First-principles data

NbTeSe [P3m1] by optB86b-vdW -> magnetic moment 0.00 μB per atom
Na₂SnTeO₆ [P6₃22] by DFT (r2SCAN) -> volume 13.4 Å³ per atom; vs observed: Na2SnTeO6 (P21/c): volume 11.35 Å³/atom (diffraction)
chalcopyrite-type zinc silicon diphosphide by hybrid DFT (HSE06) -> calculated least direct gap 1.97 eV; vs observed: smallest direct gap 2.96 eV (300 K, electroreflectance)
Hf₂V₃Os [R3̄m] by DFT (r2SCAN) -> formation energy -0.39 eV per atom
Ca(OH)I [Pnma] by r2SCAN+rVV10 -> volume 22.0 Å³ per atom
KLiSi2O5 [P21] by an estimate of Eu²⁺'s light (r2SCAN+U ΔSCF and a learned potential's force constants, scaled to measurement) -> estimated energy of Eu²⁺'s 5d-4f emission 2.83 eV
CuAl₂Te₃Cl [Cm] by HSE06+D3 -> magnetic moment 0.00 μB per atom
SrSc₄Si₄ [Pmmn] by DFT (r2SCAN) -> magnetic moment 0.02 μB per atom